Computed values

Ti4C3O (R-3m) by DFT (r2SCAN) -> shear modulus 163 GPa, Young's modulus 400 GPa
cubic Sc4Pt7Ge6 (Im-3m) by DFT (r2SCAN) -> shear modulus 56 GPa, Young's modulus 151 GPa
cubic ZrCuIn (F-43m) by DFT (r2SCAN) -> shear modulus 64 GPa, Young's modulus 161 GPa
CCTO (calcium copper titanate) by DFT (r2SCAN) -> shear modulus 123 GPa, Young's modulus 312 GPa; vs experiment: Young's modulus = 256 GPa (powder, instrumented indentation)
monoclinic Sb2C4O5F12 (C2/c) by r2SCAN+D4 -> shear modulus 7 GPa, Young's modulus 16 GPa
tetragonal AgCuI2 (I-42d) by DFT (r2SCAN) -> shear modulus 9 GPa, Young's modulus 25 GPa
monoclinic Ti8C4O3 (C2/m) by DFT (r2SCAN) -> shear modulus 144 GPa, Young's modulus 355 GPa
hexagonal YNi5 (P6/mmm) by DFT (r2SCAN) -> shear modulus 79 GPa, Young's modulus 204 GPa
tetragonal DyTi2Ga4 (I4/mmm) by DFT (r2SCAN) -> shear modulus 62 GPa, Young's modulus 156 GPa
FeB-type titanium monoboride by DFT (r2SCAN) -> shear modulus 202.1 GPa, Young's modulus 462 GPa; vs experiment: Young's modulus = 467 GPa
alpha-PbO2-type calcium chloride by DFT (r2SCAN) -> shear modulus 12 GPa, Young's modulus 32 GPa
Ba6N3Br2F (P-3m1) by DFT (r2SCAN) -> shear modulus 21 GPa, Young's modulus 54 GPa
Heusler Co2MnGa (Fm-3m) by DFT (r2SCAN) -> shear modulus 103 GPa, Young's modulus 261 GPa
orthorhombic Y2Rh2Au (Cmmm) by DFT (r2SCAN) -> shear modulus 26 GPa, Young's modulus 71 GPa
AgIn3Sb2Te2 (P-4m2) by r2SCAN+rVV10 -> shear modulus 17 GPa, Young's modulus 46 GPa
tetragonal Rb2CdF4 (I4/mmm) by DFT (r2SCAN) -> shear modulus 17 GPa, Young's modulus 46 GPa